1. KMnI3 in P63/mmc: GGA-PBE volume 39.7 Å³/atom
2. IrCo4 in I4/mmm: GGA-PBEsol mass per unit volume 12.70 g/cm^3, mean NN distance 2.460 Å, lattice parameter along the a axis 2.561 Å, mean bond length between the Ir site and its 12 nearest neighbours 2.567 Å
3. ZnSi2O5 in Cmcm: GGA-PBEsol electron effective mass m* 0.38 m_e
4. D022 VPd3 in I4/mmm, -1.2% biaxial strain in the (001) plane: MEAM (force field) volume 14.4 Å³/atom [experimental value: unstrained VPd3 (I4/mmm): volume 14.34 Å³/atom (diffraction)]
5. TiSi5N8 in I-4: PET-MAD-S 1.6 (machine-learned potential) wavenumber of the lowest-lying optical phonon at the Brillouin zone centre (negative if imaginary) 141.9 cm⁻¹
6. AlNbO4 in Pbcn, (001)-plane biaxial strain: +2.4%, cell clamped out of plane: SevenNet-0 (machine-learned potential) strain energy 17.93 meV atom⁻¹, average of the two in-plane principal stresses (tension taken as positive) 10.90 GPa
7. TiNbAlC in P-3m1: GGA-PBE volume 14.4 Å³/atom
8. La2LuYO6 in Pm: MACE-MPA-0 (machine-learned potential) volume 14.9 Å³/atom
9. ordered Zr0.5Ti0.5O2 in P-4m2, pressurized to 10 GPa: GW (G0W0 from PBE) calculated minimum direct band gap 4.023 eV [experimental value: Zr0.5Ti0.5O2 (alloy, Pbcn) at ambient pressure: band gap 3.65 eV (diffuse reflectance at room temperature)]
10. SrO, nanosheet: HSE06@PBE calculated Eg 3.41 eV
11. Nb3MoO8 in Cmmm, (100)-plane biaxial strain: -3%, cell clamped out of plane: GGA-PBEsol DOS near EF (about ±0.4 eV) 0.444 states/eV per atom, spin polarisation of the electronic states near the Fermi level 0.61 %, maximum spin magnetic moment on a single atom 0.443 μ_B
12. AuCu6 in R-3m: EAM (force field) (remark: without LO-TO splitting) ω_max(Γ) 263 cm⁻¹